Computed values

* Ba₄Sb₂Te [I4̄2d]: r²SCAN+rVV10 ΔE_f -1.58 eV per atom
* In3Te2Se [I4/mmm], (001) surface: r²SCAN+rVV10 γ_surf 0.32 J m-2
* HfTa2N4 [Cmcm]: r²SCAN atomic volume 11.1 A^3/atom
* LiGdHg14Be4Se20 [P1]: r²SCAN+rVV10 (remark: the magnetic order is undecided) magnetization M 0.17 μB per atom
* MgCuAl2 [Cmcm]: r²SCAN ΔE_f -0.19 eV per atom [measured: formation enthalpy -63.22 kJ/mol, or -0.1638 eV/atom]
* HfW₂O₈ (hafnium tungsten oxide) [P2₁3]: GGA-PBEsol K_0 100 GPa [measured: bulk modulus 69 GPa (α, 298 K)]
* CuScS₂ (copper scandium sulfide) [P3m1]: r²SCAN+rVV10 atomic volume 17.9 A^3/atom [measured: volume 18.40 Å³/atom (diffraction)]
* NiPtSi3 [P-3m1], (0001) surface: r²SCAN r2SCAN E_ads(H₂S, molecular) -0.28 eV
* MnO₆Sb₂Si [P1̄], V_{O}× defect, O-rich regime: r²SCAN+U defect formation energy 3.59 eV
* Ta₂B (tantalum boride) [I4/mcm]: r²SCAN K_0 261 GPa
* Sc₂Cr₃O₁₂ (scandium chromium oxide) [R3̄], (011̄2) surface: band alignment in G0W0 (on r²SCAN's bands) G0W0 ionization potential 9.49 eV, one-shot GW electron affinity at the most stable facet 4.92 eV
* S₂Sc₃Se [Immm]: r²SCAN K_0 99 GPa
* InSn₃ intermetallic [P4̄m2]: r²SCAN+rVV10 atomic volume 27.4 A^3/atom
* MnPaU3N8 [I4mm]: r²SCAN magnetization M 0.08 μB per atom
* PtSi₂ (platinum silicide) [Fm3̄m], (111) surface: r²SCAN γ_surf 0.85 J m-2
* Sc2W5B7 [Cmcm], (010) surface: r²SCAN γ_surf 3.31 J m-2